DFT results

When CaCu2Si2N [I4/mmm] is calculated with DFT-r2SCAN, the density of states within about 0.2 eV of the Fermi level is 0.257 states/eV per atom.
We ran HISS on ZrIr2In [Pmmm] and found that its density of states within about 0.2 eV of the Fermi level is 0.193 states/eV per atom and its mean Fermi velocity is 9.536 10⁵ m/s.
When SrMnGe [P4/nmm] (+1% uniaxial strain along [001]) is calculated with DFT-PBEsol, the density of states within about 0.2 eV of the Fermi level is 0.671 states/eV per atom, the spin polarisation near the Fermi level is -32.28 %, the largest spin moment on one atom is 2.296 μB, the energy relative to the unstrained cell is 0.237 meV/atom and the uniaxial stress, positive in tension is 0.286 GPa. Experimentally, unstrained SrMnGe (P4/nmm) has an ordered moment of 3.29 μB (powder, for Mn, neutron diffraction).
We ran vdW-DF3-opt2 on Ti2Ni2Ga [Cmmm] and found that its density of states within about 0.2 eV of the Fermi level is 0.905 states/eV per atom.